Simulation summary

Within DFT-PBE, HfTiGe2Si2(100) surface [C2, monoclinic] (6.5 Å film) (remark: doubtful) is found to have a mean density of states in a window of roughly ±0.2 eV centred on EF of 0.571 states/eV per atom. polar orthorhombic HfO2 [Pca21, orthorhombic] was studied in DFT-PBEsol, where its computed band gap equals 4.33 eV. Measurements on HfO2 (monoclinic, P21/c) find a band gap of 5.7 eV. Within DFT-PBEsol, MgAu2TiGe2 [R3m, rhombohedral] is found to have a cell parameter a of 4.293 Å, a c lattice constant of 21.27 Å, a calculated density of 8.970 g/cm3, an average nearest-neighbor distance ⟨dNN⟩ of 2.613 Å and a shortest interatomic distance d_min of 2.591 Å. LuSc3Ga2Al2O12 [R3, rhombohedral] was studied in PBE0 (remark: doubtful: it includes the strain energy of another functional's geometry), where its energy relative to the composition-weighted average of Lu2GaAlO6 and Sc2GaAlO6 in their R3 forms equals 4.838 meV atom⁻¹. HfZrO4(100) surface [I-4m2, tetragonal] (8.0 Å film) was studied in vdW-DF-C09, where its computed lowest direct bandgap equals 4.160 eV. A sheet of ZrPtSe4 was studied in PET-OMat-S (machine-learned potential), where its enthalpy of formation equals -0.81 eV atom⁻¹. Ti2CN(110) surface [P4/mmm, tetragonal] (6.4 Å film) was studied in optB88-vdW (remark: doubtful: it includes the strain energy of another functional's geometry), where its specific surface energy equals 1.74 J m⁻². Co2B [I4/mcm, tetragonal] was studied in DFT-PBE, where its mean density of states in a window of roughly ±0.2 eV centred on EF equals 0.964 states/eV per atom, its spin polarization near the Fermi level equals -48.68 % and its largest atomic spin magnetic moment equals 1.096 μB. When Co2B (I4/mcm) is measured, the ordered moment is 0.8 μB (tetragonal CuAl2-type, for Co).